DFT results

r²SCAN+rVV10 predicts that AlB2N3 (#42) (at p = 2 GPa) has a calculated band gap of 3.1 eV.

RPBE predicts that MoAsI (#187) has a calculated band gap of 0.0 eV.

PBEsol predicts that a two-dimensional structure of LiBr (lithium bromide) (remark: doubtful) has a mean distance from the Li site to its 7 nearest neighbours of 2.844 Å.

r2SCAN gives KCoAs3O9 (Cc) a net moment of 0.2 μB/atom.

SevenNet-l3i5 (machine-learned potential) gives L12 Pd3Ti a longitudinal speed of sound in a polycrystal of 4.977 km/s, a transverse speed of sound in a polycrystal of 2.417 km/s and an elastic Debye temperature of 326.6 K.

LDA (VWN) predicts that Mo2Se3Te (#156) (+1.5% biaxial strain in (0001), no Poisson relaxation) (remark: doubtful) has a mean electron mass of 0.57 m_e.

r2SCAN gives HfWTi2Si4 (Pm) (+3% biaxial strain in the (010) plane, other dimensions held) a mean distance to the nearest neighbour of 2.529 Å, a shortest distance from W to its first shell of neighbours of 2.605 Å and a longest distance from W to its first shell of neighbours of 2.782 Å.

PET-MAD-S 1.6 (machine-learned potential) gives the Pt-Cu compound PtCu3 (#221) an energy of formation of -0.2 eV/atom. Measurements on it find a formation enthalpy of -43.2 kJ/mol.

PBEsol predicts that the Fe-Co-Ni compound Fe3CoNi8 (#47) (ε_biax = -1.5% in the (100) plane) has a volume of 10 Å³/atom.

PBEsol predicts that RbH2PO3Te (#8) (remark: doubtful) has a hole mass (harmonic mean over directions) of 1.545 m_e.

r2SCAN gives 2H delafossite copper gallium oxide (ε_biax = -1% in the (0001) plane) (remark: without LO-TO splitting) a top optical phonon of 772 cm-1. As measured, unstrained CuGaO2 (rhombohedral delafossite, R-3m) has a highest zone-centre phonon of 729 cm⁻¹ (Raman spectroscopy).

PET-MAD-S 1.6 (machine-learned potential) gives lithium gold antimonide (LiAu2Sb2) (#139) an energy of formation of -0.1 eV/atom.

PBE+U predicts that the Eu-Pd-Al compound Eu2Pd2Al (#43) has a lattice constant a of 10.30 Å, a lattice constant b of 15.72 Å and a lattice constant c of 5.984 Å.

revPBE gives SnSi2Ge3 (#8) (chemically ordered, Cm) an energy of formation of 0.1 eV/atom.

LDA gives PbHfSrBaO6 (#25) (lattice fixed to that of BaSrHfTiO6) a calculated band gap of 2.4 eV.

PBEsol gives tin cadmium sulfide (SnCdS2) (#99) (at p = 0.5 GPa) (remark: doubtful) a density of states within about 0.2 eV of the Fermi level of 0.172 states/eV per atom.

LAK gives cadmium tin oxide (CdSn3O4) (#99) (lattice fixed to that of MgSn3O4) (remark: doubtful: the gap is so narrow that the bands may be inverted) a hole mass (harmonic mean over directions) of 0.687 m_e.

PBE0 predicts that GaInPSb (#160) (ε_biax = +1.5% in the (0001) plane) has a calculated band gap of 1.2 eV.

r²SCAN+rVV10 predicts that Ir (iridium) has a volume of 14 Å³/atom. In experiments on Ir (Fm-3m), the volume is 14.15 Å³/atom (diffraction).

r2SCAN predicts that Ga2InAs2Sb (#119) has a volume of 27 Å³/atom.

AM05 gives B6PSb5 (#156) (remark: doubtful: it includes the strain energy of another functional's geometry) an energy of formation of 0.3 eV/atom.

HSE06@PBE gives HfSi2O6 (#21) (+3.6% shear, axes [100] and [001]) a calculated smallest direct gap of 6.936 eV.

PBEsol gives the Fe-Co-Ni compound Fe2CoNi (#225) an energy of formation of 0.1 eV/atom.

PBEsol gives Co3MoGeSi3 (#146) a density of states within about 0.2 eV of the Fermi level of 0.742 states/eV per atom.

PET-OMat-S (machine-learned potential) predicts that orthorhombic NiGe (Pnma) (-0.8% biaxial strain in the (100) plane) has a volume of 14 Å³/atom. Experimentally, unstrained NiGe (Pnma) has a volume of 13.40 Å³/atom (diffraction).

PBE gives a two-dimensional structure of BiSbSeTe2 an electron affinity of 4.5 eV.

WC predicts that TbN (terbium nitride) (#225) has a mean Fermi velocity of 1.662 10⁵ m/s and a largest spin moment on one atom of 6.258 μB. Measurements on it find an ordered moment of 7 μB (powder, for Tb, neutron diffraction).

r2SCAN gives cadmium magnesium sulfide (CdMg4S5) (#160) a density of 2.654 g/cm³, a mean distance to the nearest neighbour of 2.456 Å, a lattice constant a of 4.040 Å, a lattice constant c of 49.12 Å and a mean distance from the Mg site to its 4 nearest neighbours of 2.454 Å.

SevenNet-l3i5 (machine-learned potential) predicts that the Mn-Fe-Pt-Ni compound MnFe2Pt4Ni5 (#25) (ε_biax = -1% in the (100) plane) has a volume of 13 Å³/atom.

PBE+D3(BJ) gives Cd2Cl3Br (#156) a mean electron mass of 0.35 m_e.

MACE-MPA-0 (machine-learned potential) predicts that the Nb-Mn-Co-Al compound NbMnCoAl (#216) has a lowest optical phonon at the zone centre (negative if imaginary) of 210.9 cm⁻¹.

PET-OMAD-S (machine-learned potential) predicts that the Tl-In-Bi compound TlInBi2 (#123) has a volume of 29 Å³/atom.